DFT results

Ca3Ga3TaSi2O14 (P321); HSE06 hybrid DFT; calculated band gap: 5.86 eV
SrNb2O6 (P21/c); HSE06 hybrid DFT; calculated band gap: 4.53 eV [experiment: band gap = 4.18 eV (powder, UV-vis diffuse reflectance absorption edge)]
Y5As2Se (Pnma); r2SCAN+rVV10; calculated band gap: 0.00 eV
NaTiTaSi$_2$O$_8$(SO$_4$) (Cc); HSE06 hybrid DFT; calculated band gap: 5.13 eV
ZnAl$_{10}$O$_{16}$ (R3m); HSE06 hybrid DFT; calculated band gap: 6.46 eV
Mg2Sn2As3P (C2); DD-RSH-CAM with spin-orbit coupling; calculated band gap: 1.58 eV
TlGaSe$_2$ (I4/mcm); HSE06 hybrid DFT; calculated band gap: 0.93 eV [experiment: TlGaSe2 (monoclinic, C2/c): band gap = 1.95 eV (indirect)]
Ca$_3$AlN$_3$ (P2$_1$/c); HSE06 hybrid DFT; calculated band gap: 3.71 eV